DFT results

crystal  space group  case  theory  remark  result  expt.
HfV2B6  P6/mmm  -  HSE06 hybrid DFT  -  calculated band gap 0.00 eV  -
AlGa2NAs2  Imm2  ε = +2.25% along [100], all other strain components zero  WC  -  calculated band gap 0.00 eV  -
Al5P3As2  R3m  -  r2SCAN meta-GGA  -  a 3.926 Å; lattice constant c 48.09 Å; mass per unit volume 2.930 g/cc; mean nearest-neighbour (NN) spacing 2.386 Å; distance from arsenic to the closest atom in its first coordination shell 2.426 Å; distance from As to its farthest first-shell neighbor 2.454 Å  -
tetragonal barium peroxide  -  -4.5% (110) biaxial strain  HSEsol  -  calculated Eg^dir 3.559 eV  -
ZrSnTe4  I-4  -  HSE06 hybrid DFT  -  calculated Eg^dir 1.155 eV  -
NbRhAl2  P4/mmm  -  DFT (PBEsol)  -  mean density of states in a window of roughly ±0.2 eV centred on EF 0.388 states/eV per atom; average vF 4.815 10⁵ m/s; Hill shear modulus 88.21 GPa; Young's modulus (Voigt–Reuss–Hill average) 226.9 GPa; elastic constant C11 302.0 GPa; elastic constant C12 107.0 GPa  -
nickel monophosphide  Cmcm  -  OFR2  -  average volume per atom 12.1 Å^3/atom  NiP (Pbca): volume = 12.72 Å³/atom (diffraction)
Na2PbBr4  Cmmm  -  HISS+SOC  -  calculated Eg^dir 4.002 eV  -
AlSiO3  P-31m  -  PBEsol+D3(BJ)  -  average volume per atom 10.6 Å^3/atom  -
scheelite strontium tungstate  -  -  r2SCAN meta-GGA  -  a 5.446 Å; lattice constant c 11.94 Å; mass per unit volume 6.293 g/cc; mean nearest-neighbour (NN) spacing 1.927 Å; average bond length from W to its 4 closest atoms 1.796 Å  a = 5.417, c = 11.951 Å (scheelite), density = 6.354 g/cm³ (scheelite)
B6SbP5  P31m  -  r2SCAN meta-GGA  -  ΔHf -0.29 eV per atom  -
Cs2Ga2As2O  C2/m  shear strain of +4.5% between the [100] and [010] directions  r2SCAN meta-GGA  -  strain energy 3.988 meV atom⁻¹; shear component of the stress tensor 1.062 GPa  -
Mg2La2Ag2SiGe3  C2  -  r2SCAN meta-GGA  -  average bond length from Si to its 5 closest atoms 2.603 Å; average bond length from Ge to its 5 closest atoms 2.660 Å  -
SrZn  Cmcm  cell parameters taken from SrAl  HSE06 hybrid DFT  -  mean density of states in a window of roughly ±0.2 eV centred on EF 0.735 states/eV per atom; average vF 4.817 10⁵ m/s  -
BeCd2ZnS4  R3m  -2.4% uniaxial strain parallel to [11-20]  r2SCAN meta-GGA  -  lowest optical-branch frequency at the BZ center (negative for an imaginary mode) 30.60 1/cm; average high-frequency dielectric constant 5.412; long-wavelength index of refraction (isotropic average) 2.326  -
K3NaN4Br2  Cm  -  r2SCAN meta-GGA  without LO-TO splitting  maximum zone-center phonon frequency (no LO-TO splitting) 1927 1/cm  -
Ag2AlGaSSe3  P1  -  r2SCAN meta-GGA  -  lowest optical-branch frequency at the BZ center (negative for an imaginary mode) 25.02 1/cm  -
NbRhPb  F-43m  -  r2SCAN meta-GGA  -  mass per unit volume 10.97 g/cc; mean nearest-neighbour (NN) spacing 2.706 Å; a 6.249 Å; average distance from the Rh site to its 8 nearest neighbors 2.706 Å  -
Mg3Pd4Al2  P-3m1  -  DFT-LDA  -  ΔHf -0.75 eV per atom  -
TaRhPt2  P4/mmm  -  DFT (PBEsol)  -  mean density of states in a window of roughly ±0.2 eV centred on EF 0.270 states/eV per atom; average vF 3.537 10⁵ m/s; Hill shear modulus 143.2 GPa; Young's modulus (Voigt–Reuss–Hill average) 369.8 GPa; elastic constant C11 439.7 GPa; elastic constant C12 226.7 GPa  -
CdZn3S3Te  P3m1  +1.5% uniaxial strain parallel to [1-100]  HSE06 hybrid DFT  -  average volume per atom 23.7 Å^3/atom  -
ScCoAgZn  Imm2  -  PBEsol+DMFT  -  highest long-lived on-site d-electron moment in the paramagnetic (PM) phase 0.682 Bohr magnetons; maximum instantaneous local moment of a d shell 1.510 Bohr magnetons; mass enhancement factor 1.858  -
BeAuVO4  I-4  -  HSE06 hybrid DFT  -  calculated Eg^dir 2.386 eV  -
Na3TaSSe3  R3m  -  DD-r2SCANH  -  calculated band gap 5.69 eV  -